Simulation summary

orthorhombic silver aluminate by DFT-HSE06 → theoretical maximum gap around the Fermi energy 2.398 eV, theoretical E_LUMO − E_HOMO 2.398 eV; vs measured: band gap 2.95 eV (powder)
tetragonal FeGa2Se4 (space group I-42m) by TM → density of states within about 0.4 eV of the Fermi energy 0.204 states/eV per atom, spin polarisation of the electronic states near the Fermi level -58.59 %, maximum local spin moment 3.222 Bohr magnetons